DFT results

Compound  Symmetry  Case  experiment  Method  Volume [Å³/atom]
cubic MoNiAl2  Fm-3m, cubic  +2% biaxial strain in the (001) plane  -  HSE06  13.7
cristobalite-type AlPO4  I-4, tetragonal  -  AlPO4 (P3121): volume = 12.86 Å³/atom (diffraction)  PBEsol  15.6
Heusler YPd2Sn  -  at 2.5 GPa  YPd2Sn (Fm-3m) at ambient pressure: volume = 18.81 Å³/atom (diffraction)  PET-OMAD-S (machine-learned potential)  18.3
ferroelectric LiNbO3  R3c, rhombohedral  -  volume = 10.62 Å³/atom (293 K, diffraction)  MS2  10.7